crystal & space group & system & functional & result & observed \\
\hline
yttrium monoaluminate (YAlO$_{3}$) & Imma & - & r²SCAN & calculated direct gap E$_{g}$,dir 4.956 eV & - \\
sodium ferrite (NaFeO$_{2}$) & C2/m & +2% biaxial strain parallel to (001), zero out-of-plane strain & AM05 & net spin moment 0.00 μ_B/atom & unstrained NaFeO2 (R-3m): saturation moment per atom = 1.25 μB (in a saturating field, pulsed-field magnetization to 25 T) \\
double perovskite Ba$_{2}$ScNbO$_{6}$ & - & - & PBE+D3(BJ) & elastic Debye temperature θ$_{D}$ 545.0 K & - \\
manganese iron silicide MnFe$_{2}$Si & Fm-3m & - & WC & DOS near E$_{F}$ (about ±0.2 eV) 1.000 states/eV per atom; mean Fermi velocity ⟨v$_{F}$⟩ 1.301 10⁵ m/s; spin polarization near the Fermi level 98.37 %; largest single-site spin moment (m$_{max}$) 2.352 Bohr magnetons & - \\
Fe2CoPd5 & P4/mmm & +0.75% biaxial strain in the (100) plane & BLYP & DOS near E$_{F}$ (about ±0.2 eV) 0.684 states/eV per atom; spin polarization near the Fermi level -59.52 %; largest single-site spin moment (m$_{max}$) 3.162 Bohr magnetons & - \\
Ti$_{2}$GeSi$_{3}$ & C2 & +1.5% shear deformation between [100] and [010] & PBE & DOS near E$_{F}$ (about ±0.2 eV) 0.377 states/eV per atom; elastic strain energy 1.103 meV per atom; tangential stress 1.595 GPa & - \\
Mn-Co-Ni compound MnCo$_{2}$Ni & Pmma & - & PET-OMat-S (machine-learned potential) & formation energy from the elements 0.01 eV atom⁻¹ & - \\
Pt2NiAg2Cu7 & Pmmm & -1.2% biaxial strain in the (001) plane & PBE & elastic strain energy 1.640 meV per atom; half-trace of the in-plane stress tensor (compression negative) -1.539 GPa & - \\
Mo₃ReS₈ & Imm2, #44 & uniaxially strained by -0.75% along [100] & PBE+D3(BJ) & unit-cell parameter a 3.110 angstrom; unit cell dimension b 24.14 angstrom; cell parameter along the c axis 5.461 angstrom; mass per unit volume 5.918 g/cm^3; average nearest-neighbor distance ⟨d$_{NN}$⟩ 2.390 angstrom; shortest center-to-vertex distance in the Mo coordination polyhedron 2.393 angstrom & - \\
beta-H$_{2}$NiO$_{2}$ & - & 2 GPa & rev-vdW-DF2 & net spin moment 0.40 μ_B/atom & - \\
thorium digermanide (ThGe$_{2}$) & I4$_{1}$/amd & -0.75% isotropic strain within the (001) plane & r²SCAN & unit-cell parameter a 4.008 angstrom; cell parameter along the c axis 17.03 angstrom; mass per unit volume 9.160 g/cm^3; average nearest-neighbor distance ⟨d$_{NN}$⟩ 2.723 angstrom; shortest center-to-vertex distance in the Ge coordination polyhedron 2.510 angstrom; maximum first-shell bond length around germanium 2.746 angstrom & unstrained ThGe2 (orthorhombic): density = 8.64 g/cm³; unstrained ThGe2 (α (α-ThSi2 type), I41/amd): a = 4.106, c = 14.193 Å (x-ray diffraction) \\
scandium ruthenium iron oxide ScRuFe$_{2}$O$_{6}$ & R3 & - & PET-OMat-S (machine-learned potential) & volume 11.0 Å3/atom & - \\
HgGeO₃ & R32, No. 155 & at a pressure of 3 GPa & PET-OMat-S (machine-learned potential) & volume 12.0 Å3/atom & - \\
Ge$_{3}$Si & P-4m2 & - & PET-OMAD-S (machine-learned potential) & formation energy from the elements 0.01 eV atom⁻¹ & - \\
platinum palladium nickel germanide PtPdNi$_{2}$Ge$_{4}$ & Pm & ε_[001] = -2%, uniaxial & vdW-DF-C09 & DOS near E$_{F}$ (about ±0.2 eV) 0.292 states/eV per atom & - \\
Hf2TiMoN4 & R3m & +0.75% biaxial strain in the (11-20) plane & PBE & DOS near E$_{F}$ (about ±0.2 eV) 0.464 states/eV per atom; elastic strain energy 1.570 meV per atom; half-trace of the in-plane stress tensor (compression negative) 3.439 GPa & - \\